## aluminum antimonide (AlSb) (Cmcm)
DFT-PBEsol results
average volume per atom: 22.9 A^3/atom
experiment: AlSb (F-43m): volume = 28.86 Å³/atom (diffraction)

## ordered Mg₀.₅Zn₀.₅O (R3m)
PBE+D3(BJ) results
ΔHf: -2.10 eV/atom

## cubic perovskite rubidium zinc fluoride, under +0.75% shear between [110] and [001]
DFT-PBEsol results
static εr: 8.1

## 2H-LiNbS₂
SevenNet-0 (machine-learned potential) results
average volume per atom: 16.0 A^3/atom
experiment: volume = 15.49 Å³/atom (diffraction)

## B1 indium nitride
GFN1-xTB (tight binding) results
speed of sound (longitudinal, polycrystalline): 5.473 km s⁻¹
polycrystalline transverse sound velocity: 3.129 km s⁻¹
Debye temperature from elastic constants: 426.1 K
experiment: InN (P63mc): Debye temperature = 660 K (calorimetric, fit over narrow temperature range, heat capacity Debye fit)

## Ag₂SnBr₆ (Fm3̄m)
DFT-PBEsol results
remark: without LO-TO splitting
highest-frequency Γ mode without LO–TO splitting: 230 1/cm

## ZB indium arsenide, biaxially strained by +2% in the (001) plane
revPBE results
strain energy per atom: 4.328 meV atom⁻¹
avg. in-plane stress (+ = tension): 1.218 GPa

## Fe5Pt3Ni2 (P4/mmm), at 10 GPa
DFT-PBE results
magnetic moment: 1.56 Bohr magnetons per atom

## Mg3Zn3S4Se2 (Cm), on the lattice of Mg3Cd3S4Se2
WC results
calculated band gap Eg: 1.00 eV

## MgSn2ZnO4 (P4mm)
DFT (LDA) results
conduction-band effective mass: 0.50 mₑ

## Sc₅YN₆ (C2/m)
MACE-MPA-0 (machine-learned potential) results
ΔHf: -1.89 eV/atom

## ordered PbSe₀.₅Te₀.₅ (P4mm)
DFT-r2SCAN results
calculated band gap Eg: 0.67 eV
experiment: PbSe0.5Te0.5 (alloy, Fm-3m): band gap = 0.3 eV (300 K, optical gap)

## anti-CdI2-type dititanium oxide, biaxially strained by +1% in the (0001) plane
PET-MAD-S 1.6 (machine-learned potential) results
strain energy per atom: 2.411 meV atom⁻¹
avg. in-plane stress (+ = tension): 3.112 GPa

## LiAgSn (P6₃/mmc)
MACE-MPA-0 (machine-learned potential) results
average volume per atom: 20.0 A^3/atom

## HfNbAlC (P3̄m1)
TPSS results
mean density of states in a window of roughly ±0.2 eV centred on EF: 0.322 states/eV per atom

## LiTiAg₂ (Fm3̄m)
DFT-PBEsol results
ρ: 7.098 g cm⁻³
mean nearest-neighbour distance: 2.739 angstrom
a-axis lattice constant: 6.326 angstrom
Ag-site bond length averaged over the 8 nearest neighbours: 2.739 angstrom